cubic Cr$_2$MnSe$_2$S$_2$ (F-43m) | r²SCAN with spin–orbit coupling | chromium orbital moment m$_{orb}$ for S ∥ a -0.013 Bohr magnetons | selenium orbital moment m$_{orb}$ for S ∥ a 0.004 Bohr magnetons
orthorhombic Nb$_3$Ti$_5$ (Pmm2) | r2SCAN meta-GGA | highest spin moment in any atom-centred sphere 0.92 Bohr magnetons | altermagnetic stabilisation energy, min E$_{other}$ − min E$_{AM}$ -53 meV per magnetic atom
tetragonal Cu$_2$S (P4$_3$2$_1$2) | r²SCAN shifted to the HSE06 gap | theoretical energy difference ΔE (absorption onset minus band gap) 0.19 eV | lowest photon energy with direct absorption coefficient α$_{dir}$ ≥ 10 μm⁻¹ 2.61 eV | linear absorption coefficient (direct transitions, 589 nm) 3.6 per μm | η$_{max}$ of an ideal 0.5 μm thick solar cell (direct transitions only) 21.5 %
tetragonal Ni$_{12}$Fe$_3$Cr (P4/mmm) | r2SCAN meta-GGA | Cr 3d orbital occupancy per atom 5.2 | normalized first moment of the occupied Cr 3d projected density of states about E$_F$ -1.87 eV | Fe 3d orbital occupancy per atom 6.6 | normalized first moment of the occupied Fe 3d projected density of states about E$_F$ -3.79 eV | Ni 3d orbital occupancy per atom 8.8 | normalized first moment of the occupied Ni 3d projected density of states about E$_F$ -2.42 eV
orthorhombic Ga$_2$CaSr (Amm2) | r2SCAN meta-GGA | E$_f$ -0.49 eV atom⁻¹
monoclinic C$_{12}$H$_{12}$CoS (C2) | r²SCAN+rVV10 | dE_g/dP -19.2 meV/GPa | theoretical dE_g/d ln V 0.23 eV | theoretical hydrostatic deformation potential of the lowest direct gap (dE/d ln V) 0.06 eV | B 12.1 GPa
orthorhombic Sn$_3$Sc$_2$ (Fdd2) | r2SCAN meta-GGA | volume-normalised absorption cross-section of a small spherical particle in water over 400–700 nm 12 μm²/μm³ | volume-normalised absorption cross-section of a small spherical particle in water over 700–1350 nm 3.9 μm²/μm³
rhombohedral PdMg$_2$Si (R3m) | r2SCAN meta-GGA | interband ε$_2$ at 3 eV 9.5 | interband ε$_2$ at 5 eV 6.6
triclinic K$_2$Mn(SO$_4$)$_2$·2H$_2$O (P-1) | r²SCAN+U | S 3p orbital occupancy per atom 1.2 | VBM-referenced center of mass of the occupied S 3p partial DOS -6.92 eV | O 2p orbital occupancy per atom 5.0 | VBM-referenced center of mass of the occupied O 2p partial DOS -3.94 eV
orthorhombic Ti$_4$CN$_2$ (Cmcm) | r2SCAN meta-GGA | volume-normalised absorption cross-section of a small spherical particle in water over 400–700 nm 19 μm²/μm³ | volume-normalised absorption cross-section of a small spherical particle in water over 700–1350 nm 4.7 μm²/μm³
La2RhAgAu (P21/m) | r2SCAN meta-GGA | Ag 4d orbital occupancy per atom 9.8 | normalized first moment of the occupied Ag 4d projected density of states about E$_F$ -4.76 eV | Au 5d orbital occupancy per atom 9.6 | normalized first moment of the occupied Au 5d projected density of states about E$_F$ -4.88 eV
monoclinic Pd$_8$Ni$_2$Fe (C2/m) | r2SCAN meta-GGA | magnetic moment on the iron atom 3.56 Bohr magnetons | magnetic moment on the nickel atom 1.14 Bohr magnetons
rhombohedral MoAlSc$_2$O$_6$ (R3) | r²SCAN+U | average QTAIM atomic volume of Sc 8.5 Å^3 | average QTAIM atomic volume of Al 3.3 Å^3 | average QTAIM atomic volume of Mo 12.3 Å^3 | average QTAIM atomic volume of O 12.7 Å^3
orthorhombic HgRbTe (Imm2) | r²SCAN+rVV10 | E$_f$ -0.71 eV atom⁻¹
tetragonal Ir$_2$YP$_2$ (P4/nmm) | r2SCAN meta-GGA | G 72.8 GPa | elastic modulus (E) 195 GPa | Poisson's ratio ν 0.34 | ρ$_{calc}$ 11.1 g cm⁻³ | B 201 GPa | universal elastic anisotropy index 0.50
monoclinic Mn$_5$Te$_8$ (C2/m) | r²SCAN+rVV10 | average QTAIM atomic volume of Mn 12.8 Å^3 | average QTAIM atomic volume of Te 34.2 Å^3
gamma-Sr$_2$GeSe$_4$ | HSE06 hybrid DFT | theoretical electronic band gap 2.70 eV [measured: band gap 2.0 eV (optical)]
orthorhombic CrMo$_2$Si$_6$ (C222) | r2SCAN meta-GGA | Cr quadrupolar coupling constant C$_Q$ (absolute value) 4.46 MHz | highest NQR transition frequency for Cr 2.25 MHz
tetragonal Hg$_2$Mg (I4/mmm) | r2SCAN meta-GGA | d$_{NN}$(Mg–Hg) 2.90 angstrom
tetragonal La$_5$Si$_3$ (I4/mcm) | r2SCAN meta-GGA | volume scaling exponent of the magnetic moment 1.70 | B 52.2 GPa
CsRbSiTeS2 (C2/m) | r²SCAN+rVV10 | bulk modulus K 16 GPa
monoclinic Fe$_3$(HPO$_4$)$_4$·4H$_2$O (P2$_1$/c) | r²SCAN+U | Bader partial charge averaged over Fe sites 1.91 e | Bader partial charge averaged over H sites 0.65 e | Bader partial charge averaged over P sites 3.89 e | Bader partial charge averaged over O sites -1.45 e
orthorhombic TaFeO$_4$ (Cmmm) | r²SCAN+U | m*$_{DOS}$ (electrons) 7.6 m0 | effective DOS N$_c$ (T = 300 K) 5.2e+20 per cm³ | energy offset of the next same-spin conduction band 0.17 eV | hole effective mass m$_h$* 3.0 m0 | DOS effective mass m*$_{DOS}$ (holes) 5.2 m0 | N$_v$ at 300 K 3e+20 per cm³
orthorhombic PtZr$_3$N (Cmcm) | r2SCAN meta-GGA | d$_{NN}$(Zr–N) 2.29 angstrom | d$_{NN}$(Zr–Pt) 2.78 angstrom
monoclinic InMnCdCl$_5$ (C2/c) | r²SCAN+U+rVV10 shifted to the HSE06 gap | refractive index n (λ → ∞) 1.89 | ion-clamped dielectric constant 3.56 | RI at 589 nm 1.94 | optical anisotropy Δn in the long-wavelength limit 0.026 | Δn(589 nm) 0.028 | Abbe number (ν$_d$) 23
monoclinic PdNa$_2$P$_2$O$_7$ (C2/c) | r2SCAN meta-GGA | sodium electric field gradient (V$_{zz}$) -1.01 ×10²¹ V/m² | (V$_{xx}$ − V$_{yy}$)/V$_{zz}$ at the Na site 0.94 | Na quadrupolar coupling constant C$_Q$ (absolute value) 2.54 MHz | highest NQR transition frequency for Na 1.45 MHz | phosphorus electric field gradient (V$_{zz}$) 5.11 ×10²¹ V/m² | (V$_{xx}$ − V$_{yy}$)/V$_{zz}$ at the P site 0.64
Sc2Te3 (R-3m) | r²SCAN+rVV10 | m$_n$* parallel to the (001) plane 0.46 m0 | c-axis electron effective mass 0.68 m0
monoclinic MnCs$_2$O$_4$ (Cc) | r²SCAN+U | total magnetic moment per atom 0.14 μ_B/atom
tetragonal In$_3$ICl$_2$ (I4/mmm) | r2SCAN meta-GGA | r²SCAN bandgap excluding SOC 0.72 eV
CdGe(PO4)2 (C2/m) | HSE06 hybrid DFT | theoretical electronic band gap 4.87 eV
monoclinic K$_2$H$_4$TeO$_6$ (C2/c) | r²SCAN+rVV10 | K 3p orbital occupancy per atom 6.0 | VBM-referenced center of mass of the occupied K 3p partial DOS -11.08 eV | H 1s orbital occupancy per atom 0.3 | VBM-referenced center of mass of the occupied H 1s partial DOS -5.70 eV | Te 5s orbital occupancy per atom 0.7 | VBM-referenced center of mass of the occupied Te 5s partial DOS -9.47 eV
tetragonal Ga$_2$Ni$_3$Nb (P4/mmm) | r2SCAN meta-GGA | product of resistivity and electron mean free path along the least favourable axis 11.3 ×10⁻¹⁶ Ω m²